{"formula": "GaBPSb", "sg": "P3m1", "case": "+1% biaxial strain in the (0001) plane", "xc": "PBEsol", "a [angstrom]": 3.779, "unit cell dimension c [angstrom]": 6.254, "D_calc [g cm⁻³]": 5.008, "mean NN distance [angstrom]": 2.158, "minimum first-shell distance around Ga [angstrom]": 2.344, "distance from Ga to its farthest first-shell neighbor [angstrom]": 2.344}
{"formula": "half-Heusler NiHfSi", "case": "at 4 gigapascals", "xc": "PBEsol", "remark": "without LO-TO splitting", "ω_max(Γ) [cm^-1]": 323}
{"formula": "LiF", "sg": "Fm-3m", "experiment": "volume 8.17 Å³/atom (diffraction)", "xc": "r2SCAN", "V/N [Å^3/atom]": 7.9}
{"formula": "intermetallic WRuRhAl", "sg": "P4mm, tetragonal", "xc": "r2SCAN", "ρ0λ within the basal plane [10⁻¹⁶ Ω m²]": 7.596, "product of resistivity and electron mean free path along the c direction [10⁻¹⁶ Ω m²]": 9.469}
{"formula": "B2 MgAu", "sg": "Pm-3m", "case": "-2.4% uniaxial strain along [001], other dimensions held", "xc": "PBEsol", "lowest optical phonon frequency at Γ (imaginary shown as negative) [cm^-1]": 214.4, "basal-plane resistivity due to electron-phonon scattering at room temperature [μΩ·cm]": 5.147, "phonon-limited resistivity along the c axis at room temperature [μΩ·cm]": 5.156, "e-ph coupling constant": 0.340, "mean free path le of conduction electrons at room temperature [nm]": 18.24}
{"formula": "rock-salt lanthanum arsenide", "xc": "PBEsol", "VRH Poisson's ratio": 0.256, "longitudinal acoustic velocity (polycrystalline average) [km/s]": 4.509, "speed of sound (shear waves, polycrystal) [km/s]": 2.583, "Debye temperature from elastic constants [K]": 279.7}
{"formula": "NbMo3N4 (niobium molybdenum nitride)", "sg": "P-6m2, hexagonal", "xc": "MACE-MPA-0 (machine-learned potential)", "formation energy [eV/atom]": -0.55}
{"formula": "LaRu2Si2 (lanthanum ruthenium silicide)", "sg": "I4/mmm, tetragonal", "xc": "PBE", "electronic DOS in a window of about ±0.2 eV centered on the Fermi energy [states/eV per atom]": 0.468}
{"formula": "Ti (titanium)", "sg": "Fm-3m, cubic", "experiment": "Ti (P63/mmc): plasma energy 2.52 eV (Drude fit by eye to infrared optical constants)", "xc": "r2SCAN", "electronic DOS in a window of about ±0.4 eV centered on the Fermi energy [states/eV per atom]": 1.556, "Drude plasma energy ħω_p averaged over directions [eV]": 5.650, "direction-averaged ρλ [10⁻¹⁶ Ω m²]": 5.930}
{"formula": "BeZnS2 (beryllium zinc sulfide)", "sg": "P-4m2, tetragonal", "case": "[100] axis strained uniaxially by +0.5%", "xc": "PBEsol", "directional harmonic mean hole mass ⟨1/mh*⟩⁻¹ [m0]": 0.432, "Hill-averaged shear modulus GH [GPa]": 46.53, "Hill Young's modulus EH [GPa]": 118.5, "strain-induced change in total energy [meV atom⁻¹]": 0.090, "uniaxial stress (tension positive) [GPa]": 0.599}
{"formula": "intermetallic NbRuAl2", "sg": "I-4m2, tetragonal", "xc": "SevenNet-0 (machine-learned potential)", "remark": "without LO-TO splitting", "ω_max(Γ) [cm^-1]": 294}
{"formula": "CuBr (copper(I) bromide)", "sg": "P63mc, hexagonal", "experiment": "CuBr (F-43m): highest zone-centre phonon 135 cm⁻¹ (77 K, inelastic neutron scattering)", "xc": "PET-OMAD-S (machine-learned potential)", "remark": "without LO-TO splitting", "ω_max(Γ) [cm^-1]": 181}
{"formula": "rock-salt hafnium nitride", "case": "[001] axis strained uniaxially by +1%", "xc": "PBEsol", "ρ0λ within the basal plane [10⁻¹⁶ Ω m²]": 6.434, "product of resistivity and electron mean free path along the c direction [10⁻¹⁶ Ω m²]": 6.581, "strain-induced change in total energy [meV atom⁻¹]": 1.998, "uniaxial stress (tension positive) [GPa]": 5.560}
{"formula": "SrMg2Sb2", "sg": "P-3m1", "case": "-1% biaxial strain in the (0001) plane", "experiment": "unstrained SrMg2Sb2 (P-3m1): volume 29.96 Å³/atom (diffraction)", "xc": "PBEsol", "V/N [Å^3/atom]": 29.3}
{"formula": "InAlO3 (indium aluminum oxide)", "sg": "R3m, rhombohedral", "case": "-1% (0001) biaxial strain", "xc": "PET-OMAD-S+D3(BJ) (machine-learned potential)", "V/N [Å^3/atom]": 10.6}
{"formula": "CsCl-type CuPd", "case": "[110] axis strained uniaxially by +1%", "xc": "MEAM (force field)", "remark": "without LO-TO splitting", "ω_max(Γ) [cm^-1]": 179}